Calculated properties

According to PBE, Ru3C (Cmcm, no. 63) (P = 6 GPa) has a V/N of 11.6 Å^3/atom.

According to SevenNet-l3i5+D3(BJ) (machine-learned potential), BiSb5Te9 (Cm, no. 8) (+2.4% equibiaxial strain in (001)) has a V/N of 32.2 Å^3/atom.

At the PBEsol level, cubic perovskite strontium hafnate shows a V/N of 13.8 Å^3/atom.

According to PBE, In3V3N8 (P-6) (-0.8% biaxial strain in the (0001) plane) has a V/N of 15.1 Å^3/atom.

According to PBEsol, In3GaAl2N6 (P3m1, no. 156) (+1.2% equibiaxial strain in (11-20)) has a V/N of 13.3 Å^3/atom.

According to GFN1-xTB (tight binding), NbWS2Se2 (P-6m2, no. 187) (+1.5% [11-20] uniaxial strain) has a V/N of 17.4 Å^3/atom.

At the PET-OMat-S (machine-learned potential) level, NbMo (P2/m) shows a V/N of 17.0 Å^3/atom.

According to PBE, V3MnP3 (C2/m, no. 12) has a V/N of 12.8 Å^3/atom.

At the PBEsol level, RuAl2 (I4/mmm) (at 15 GPa) shows a V/N of 12.8 Å^3/atom.

According to MACE-MPA-0 (machine-learned potential), Cr3Mn3Pt2 (P-6m2) has a V/N of 13.2 Å^3/atom.

According to PET-OMAD-S (machine-learned potential), Mo3InS3 (P63/m) has a V/N of 19.0 Å^3/atom.

According to PET-OMAD-S (machine-learned potential), ordered Ge0.375Si0.625 (Pm, no. 6) has a V/N of 20.9 Å^3/atom.

At the LDA level, CuInSSe (I2_12_12_1, no. 24) (-3% equibiaxial strain in (001)) shows a V/N of 21.3 Å^3/atom.

At the PET-OMat-S (machine-learned potential) level, CSi9 (Cm, no. 8) shows a V/N of 18.0 Å^3/atom.

At the PBEsol level, AlPb2TaO6 (Pmm2, no. 25) shows a V/N of 12.2 Å^3/atom.

According to PBE+D3(BJ), InNbS2Se2 (Pm) has a V/N of 22.9 Å^3/atom.

At the PBE level, NaLiVNbS6 (R3, no. 146) shows a V/N of 23.1 Å^3/atom.

According to Stillinger-Weber (force field), ordered Cd0.2Zn0.8S0.8Se0.2 (R3m, no. 160) (-1.2% [11-20] uniaxial strain) has a V/N of 21.3 Å^3/atom.

According to PBE+U, Ca5HfMn4O15 (R-3m, no. 166) has a V/N of 11.4 Å^3/atom.

According to PBEsol, ordered Sc0.5Ga0.5N (R-3m, no. 166) has a V/N of 10.3 Å^3/atom.

At the PBE level, CsCu2I3 (Cmcm, no. 63) shows a V/N of 38.7 Å^3/atom. In experiments on CsCu2I3 (Cmcm), the volume is 34.94 Å³/atom (diffraction).

According to r2SCAN, ordered Mg0.4Zn0.6O (Imm2, no. 44) (-0.5% equibiaxial strain in (001)) has a V/N of 11.8 Å^3/atom.

According to rigid-ion Morse (force field), rocksalt barium monoxide (Fm-3m, no. 225) has a V/N of 20.8 Å^3/atom.

According to r2SCAN+D4, HInO2 (Pmn2_1, no. 31) (-1.2% equibiaxial strain in (001)) has a V/N of 9.8 Å^3/atom. In the lab, unstrained HInO2 (Pmn21) shows a volume of 9.80 Å³/atom (diffraction).

At the rigid-ion Morse (force field) level, ordered Ge0.5Si0.5O2 (C2, no. 5) (+4.5% equibiaxial strain in (001)) shows a V/N of 19.6 Å^3/atom.

At the PBE+D3(BJ) level, high quartz (silicon dioxide) shows a V/N of 13.7 Å^3/atom. Measurements on SiO2 (P6222) find a volume of 13.23 Å³/atom (diffraction).

At the PBE+U level, Na3Cr6Ag2O12 (P-1, no. 2) shows a V/N of 11.6 Å^3/atom.

At the LDA level, fluorite titania shows a V/N of 8.9 Å^3/atom. In the lab, TiO2 (P42/mnm) shows a volume of 10.41 Å³/atom (diffraction).

According to MACE-MPA-0 (machine-learned potential), OsGa3 (P42/mnm) has a V/N of 18.2 Å^3/atom.

At the PBEsol level, Zr4Cu4HgGe (Cmmm, no. 65) (+0.5% equibiaxial strain in (010)) shows a V/N of 16.8 Å^3/atom.

At the SevenNet-0 (machine-learned potential) level, BeCdO2 (P3m1, no. 156) shows a V/N of 11.4 Å^3/atom.

According to PBEsol, ordered Hf0.25Zr0.25Ti0.5GeSi (C222, no. 21) (+1.5% [010] uniaxial strain) has a V/N of 15.9 Å^3/atom.